compound; symmetry; system; theory; remark; result; experiment
In2Sn3S7; P2_1/m; -; r2SCAN+rVV10; -; "density 4.96 g/cm³; energy above competing phases 31 meV/atom; cohesive energy 3.70 eV/atom"; -
FeCo2; P4/mmm; -; r2SCAN, Reuss's bound at 300 K; -; Reuss bulk modulus at 300 K by r2SCAN 192.8 GPa; -
Mo2O3; P4/mbm; temperature: 300, grain: 20; Boltzmann equation in r2SCAN+rVV10; -; "mean width of the phonons, as a share of their frequency, at 300 K by the Boltzmann equation in r2SCAN 1.20 %; share of the lattice thermal conductivity that is tunnelling between modes at 300 K by the Boltzmann equation in r2SCAN 1.77 %"; -
Ni3GeS; Pnma; -; r2SCAN+rVV10; -; formation energy -0.20 eV per atom; -
Sc4GeTe3; P2/c; -; r2SCAN; -; "shear modulus 41 GPa; Young's modulus 102 GPa"; -
Na3CuTe2; Pnma; temperature: 600, bands: hse06, carriers: electrons, doping: 19; perturbation theory (r2SCAN); -; electronic permittivity, as AMSET was given it 5.6; -
InGa7N8; Cm; -; HSE06; -; calculated band gap 2.67 eV; -
Ni2Mn3O8; C2/m; -; r2SCAN+U, with HSE06's ε∞; -; highest vibration at Γ, with the longitudinal shift 738 cm⁻¹; -
perovskite HoCrO3; -; -; r2SCAN; without scattering by spins; "lattice thermal conductivity along a at 300 K by the Boltzmann equation in r2SCAN 9.71 W/(m K); lattice thermal conductivity along b at 300 K by the Boltzmann equation in r2SCAN 8.65 W/(m K); lattice thermal conductivity along c at 300 K by the Boltzmann equation in r2SCAN 9.11 W/(m K); mean lattice thermal conductivity with one isotope of each element at 300 K by the Boltzmann equation in r2SCAN 9.19 W/(m K); lattice thermal conductivity in its best direction at 300 K by the Boltzmann equation in r2SCAN 9.71 W/(m K)"; -
BaPuO3; Pnma; -; r2SCAN; the magnetic order is undecided; net magnetic moment 0.80 μB per atom; -
Sc2Ni2In; P4/mbm; -; r2SCAN+rVV10, from the optical spectrum; -; plasma energy of the free electrons 3.56 eV; -
RaZn2O3; Immm; -; HSE06; -; formation energy -1.79 eV per atom; -
ZrGeSi; C2/c; -; linear response in r2SCAN; -; electron-phonon coupling λ 0.41; -
Sr3Al3N5; P-1; -; r2SCAN; -; net magnetic moment 0.00 μB per atom; -
Sc2ZnN; Cmcm; -; r2SCAN, for the best-conducting or the mean polarisation; above a zero of ε1 at 2.40 eV that is too damped to count; energy of the lowest plasmon for the best-conducting or the mean polarisation 13.25 eV; -
La2GeH2; P-3m1; -; HSE06; -; "calculated least direct gap 0.39 eV; calculated band gap with spin-orbit coupling 0.10 eV; density 5.26 g/cm³; energy above competing phases 116 meV/atom"; -
Mg2RuSi2; C2/m; -; r2SCAN+rVV10; -; net magnetic moment 0.00 μB per atom; -
GeSb12O20; I23; (301) slab; r2SCAN; -; surface energy 0.40 J/m²; -
AgGaTeS; Cc; -; perturbation theory (r2SCAN); -; electronic permittivity, as AMSET was given it 8.1; -
Ho3N2; P-3m1; (10-12) slab; r2SCAN; -; surface energy 1.15 J/m²; -
GaGeSe; R-3m; -; r2SCAN+rVV10; -; formation energy -0.44 eV per atom; -
Cu2Al3; P-3m1; -; r2SCAN; -; "density 4.75 g/cm³; energy above competing phases 29 meV/atom; cohesive energy 3.91 eV/atom; states at Fermi level 0.19 per eV per atom"; -
rhombohedral As2Te3; -; -; vdW-DF-cx; -; volume 27.4 Å³ per atom; As2Te3 (C2/m): volume 28.25 Å³/atom (diffraction)
Ga2TiO5; Cmcm; (023) surface; r2SCAN+rVV10; -; surface energy 1.16 J/m²; -